How well do first-principles methods describe EuAuIn4 (Cmcm)?

Volume. Calculations give 24.91 Å³/atom with r2SCAN and 26.16 Å³/atom with PBE+U. Measurements give 24.70 Å³/atom (296 K, diffraction).